With LDA, we obtain for SnGeTe2 [Cm] (+3.6% [001]/[010] shear strain) (remark: doubtful: the gap is so narrow that the bands may be crossed or inverted) a calculated direct band gap of 0.344 eV.
Calculations on hexagonal diamond silicon [P6_3/mmc] (biaxial ε_∥ = +3%, (0001) plane) with PBEsol (remark: doubtful: the gap is so narrow that the bands may be inverted) yield a hole effective mass (harmonic mean over directions) of 0.245 m0. Experimentally, unstrained Si (Fd-3m) has a hole mass of 0.56 m_e (averaged value).
With PBE+D3(BJ), we obtain for InVO2Se2 [P-6m2] a net magnetization of 0.1 μ_B/atom.
Calculations on Ga2Al4As3Sb3 [Cm] (biaxial ε_∥ = -1.5%, (100) plane) with PBEsol yield an electron effective mass of 0.08 m0.
Calculations on 3R-MoS2 [R3m] with r2SCAN+rVV10 yield a softest optical mode frequency at q = 0 (negative if unstable) of 287.4 cm-1.
Calculations on ScGe2TaO6 [Fm-3m] with LDA yield a volume per atom of 12 Å^3/atom.
Calculations on Ag2H2PCl [Amm2] (pressure: 3 GPa) with LDA yield a volume per atom of 13 Å^3/atom.
With LDA, we obtain for Ag2ClI [Amm2] a calculated band gap of 0.0 eV.
With PBEsol+D3(BJ), we obtain for cesium lithium gold chloride (CsLiAu2Cl6) [I-4m2] (pressure: 1.5 GPa) a volume per atom of 25 Å^3/atom.
Calculations on rhombohedral Sb [R-3m] (-1% biaxial strain in the (0001) plane) with SevenNet-0 (machine-learned potential) yield a softest optical mode frequency at q = 0 (negative if unstable) of 100.9 cm-1.
Calculations on TlAg3Se2 [C2/m] (-1.6% biaxial strain in the (001) plane) with LAK yield a calculated band gap of 0.8 eV.
With PBE+rVV10L, we obtain for iridium (Ir) [Fd-3m] a mean density of states in a window of roughly ±0.2 eV centred on E_F of 1.801 states/eV per atom.
With CHGNet 0.3.0 (machine-learned potential), we obtain for rhombohedral neodymium oxyfluoride a volume per atom of 15 Å^3/atom. In experiments on it, the volume is 14.74 Å³/atom (diffraction).
Calculations on Sc3In2AlN6 [C2/m] (-2.4% biaxial strain in the (001) plane) with PBEsol yield an energy difference ΔE with respect to the unstrained lattice of 17.23 meV atom⁻¹ and a mean biaxial stress (tension positive) of -10.57 GPa.
With CHGNet 0.3.0 (machine-learned potential), we obtain for hafnium titanium vanadium oxide (HfTiV2O8) [C222] (biaxial ε_∥ = -1%, (010) plane) an energy difference ΔE with respect to the unstrained lattice of 1.774 meV atom⁻¹ and a mean biaxial stress (tension positive) of -2.405 GPa.
Calculations on rock-salt vanadium nitride with r²SCAN (remark: doubtful: it includes the strain energy of another functional's geometry) yield an enthalpy of formation of -1.2 eV atom⁻¹. Experimentally, VN (Fm-3m) has a formation enthalpy of -217.9 kJ/mol (298 K, Kubaschewski thermochemical tables).
With r²SCAN, we obtain for ThHf2O6 [C2/c] (on the lattice of ThTi2O6) an average nearest-neighbor distance of 2.018 Å and an avg. NN distance at the Hf site (6 neighbors) of 2.035 Å.
Calculations on rutile SnO2 [P42/mnm] with r²SCAN yield a calculated band gap of 1.2 eV. In experiments on SnO2 (P42/mnm), the band gap is 3.6 eV (rutile, direct, low temperature).
Calculations on yttrium scandium aluminum nitride (YScAlN3) [P3m1] (biaxial ε_∥ = +1.5%, (0001) plane) with PBE yield a softest optical mode frequency at q = 0 (negative if unstable) of 141.0 cm-1.
With PBE+D3, we obtain for lutetium gallium aluminum oxide (Lu2GaAlO6) [R3] a calculated direct band gap of 4.200 eV.
Calculations on InMn2AlSn2 [P4mm] (spins alternating (100) planes) with PBE yield a calculated band gap of 0.0 eV.
Calculations on zinc (Zn) [I-43d] with PBEsol yield a mean density of states in a window of roughly ±0.2 eV centred on E_F of 0.320 states/eV per atom.
With PBEsol, we obtain for CsSrI3 [Cm] a volume per atom of 52 Å^3/atom.
Calculations on Ca2TiGeP4 [I-4] with PET-OMAD-S (machine-learned potential) yield a volume per atom of 22 Å^3/atom.